DFT results

Zn$_4$Be$_3$S$_5$Se$_2$ in R3m, #160 by DFT-r2SCAN -> ρ 3.959 g/cm3, mean NN distance 2.227 Å, unit-cell edge length a 3.709 Å, cell length c 64.07 Å, average distance from the Be site to its 4 nearest neighbors 2.228 Å
TaSnO$_3$ in C2, #5, biaxially strained by +0.8% in the (100) plane by DFT-r2SCAN -> calculated energy gap 0.00 eV
WSiC$_2$ in R3m, #160 by DFT-r2SCAN -> average volume per atom 11.6 Å^3/atom
Na2SnCl4 in Cmmm by PET-OMat-S (machine-learned potential) -> average volume per atom 28.3 Å^3/atom
SnBeNa$_2$P$_2$ in P3m1, #156, at the lattice parameters of Na$_2$BeGeP$_2$ by N12 -> elastic constant C$_{33}$ 79.79 GPa, elastic constant C$_{44}$ 10.90 GPa, VRH Poisson's ratio 0.295, longitudinal wave speed c$_L$ in a polycrystal 5.276 km/s, aggregate shear-wave velocity V$_S$ 2.842 km/s, Debye temperature Θ$_D$ from the average sound velocity 354.0 K
AgLi$_2$AsI$_6$ in R$\bar{3}$, #148 by DFT-PBEsol -> Debye temperature Θ$_D$ from the average sound velocity 151.2 K
InNi$_4$Lu$_2$Si$_3$ in P$\bar{4}$m2, #115, at the lattice parameters of La$_2$Ni$_4$InSi$_3$ by DFT-r2SCAN -> reflectivity at 589 nm 50.13 %, refractive index at a wavelength of 589 nm 2.480, imaginary refractive index (589 nm) 2.790, refractive index at a wavelength of 193 nm 1.456, imaginary refractive index (193 nm) 2.195
zinc-blende BeS in F$\bar{4}$3m, #216, biaxially strained by +0.75% in the (111) plane by DFT-PBEsol -> orientationally averaged effective hole mass (harmonic average) 0.476 mₑ, elastic strain energy 1.097 meV/atom, average in-plane stress (tensile positive) 1.688 GPa
Bi$_6$OsO$_{12}$ in R$\bar{3}$, #148 by MACE-MPA-0 (machine-learned potential) (remark: doubtful: it includes the strain energy of another functional's geometry) -> formation energy from the elements -1.35 eV per atom
In$_7$PAs$_4$Sb$_2$ in R3m, #160 by SevenNet-l3i5 (machine-learned potential) -> formation energy from the elements -0.18 eV per atom
CrMo$_8$ in I4/mmm, #139 by DFT (LDA) -> DOS within ~0.2 eV of E$_F$ 0.654 states/eV per atom
PtNp in Cmcm, #63, biaxially strained by +2% in the (001) plane by DFT-PBEsol -> DOS within ~0.2 eV of E$_F$ 3.926 states/eV per atom, Fermi-surface average of v$_F$ 0.994 10⁵ m/s, near-E$_F$ spin polarization 84.85 %, largest local magnetic moment (spin contribution) 3.397 μB, average in-plane stress (tensile positive) 1.700 GPa
post-perovskite Fe$_2$O$_3$ in Cmcm, #63 by MACE-MPA-0 (machine-learned potential) -> average volume per atom 10.1 Å^3/atom; vs measured: Fe2O3 (R-3c): volume = 10.06 Å³/atom (diffraction)
Ga$_2$AlIn$_3$N$_3$Sb$_3$ in P31m, #157 by DFT-PBEsol -> DOS within ~0.4 eV of E$_F$ 0.224 states/eV per atom
PdHfSb in P$\bar{6}$2m, #189 by rMS-RPBEl -> DOS within ~0.2 eV of E$_F$ 0.734 states/eV per atom
Zn$_3$Cd$_2$Se$_3$Te$_2$ in R3m, #160 by SevenNet-0 (machine-learned potential) -> compression modulus 44 GPa